Computed values

| Formula | Space group | System | observed | Theory | Remark | Calculated band gap [eV] |
|---|---|---|---|---|---|---|
| beta-gallium(II) sulfide | - | - | band gap 2.58 eV (2H beta layered hexagonal, 300 K, optical absorption) | DFT (LDA) | - | 1.29 |
| rhombohedral Ga2Al2PBi3 | R3m, No. 160 | on the lattice of Ga2Al2PSb3 | - | DFT-HSE06 | - | 0.00 |
| hexagonal VRuGe | P-6m2, No. 187 | - | - | PBEsol+SOC | - | 0.00 |
| Ba2SrPbSe4 | P2/m | +0.75% biaxial strain in the (001) plane | - | evGW0@r2SCAN | - | 3.19 |
| epsilon-Ag3Sn | - | +1.5% uniaxial strain along [010] | unstrained Ag3Sn (Pmmn): band gap 0 eV (a metal, no gap) | DFT-HSE06 | - | 0.00 |
| MnGa2Se4 | I-4 | -3.6% biaxial strain in the (001) plane | unstrained MnGa2Se4 (I-4): band gap 2.5 eV (single crystal, 298 K, optical absorption edge) | B3LYP | doubtful: the step to a band edge, which was taken from another method's bands, may not hold here | 2.42 |
| orthorhombic Ta3W | Cmcm, No. 63 | on the lattice of V3W | - | DFT (LDA) | - | 0.00 |
| Ga3Al2N3P2 | R3m | - | - | DFT-HSE06 | - | 0.00 |
| orthorhombic barium trisulfide | Aea2, No. 41 | -1.2% uniaxial strain along [010] | BaS3 (P-421m): optical gap 2.6 eV (give or take 0.1, at room temperature, from a Tauc plot of transmittance, on a polycrystalline film) | DFT-HSE06 | - | 2.19 |
| cubic HfMo3N4 | Pm-3m, No. 221 | on the lattice of HfTi3N4 | - | HISS | - | 0.00 |
| trigonal GaB2P3 | P3m1, No. 156 | - | - | DFT-HSE06 | - | 0.68 |
| tetragonal SrAg5Cd | I-4m2, No. 119 | on the lattice of SrAg5In | - | HSE12s | - | 0.00 |
| monoclinic K2HfF4Br2 | C2/m, No. 12 | - | - | DFT-HSE06 | - | 6.46 |
| FeSb2 | I4/mcm | - | FeSb2 (Pnnm): band gap 0.05 eV | DFT-HSE06 | - | 0.00 |
| orthorhombic Si7C | Pmm2, No. 25 | +2.4% uniaxial strain along [010] | - | DFT-HSE06 | doubtful: the run may have ended in a false, metastable or unconverged electronic or spin state | 0.00 |
| trigonal PtCu2Al2 | P3m1, No. 156 | - | - | DFT (LDA) | - | 0.00 |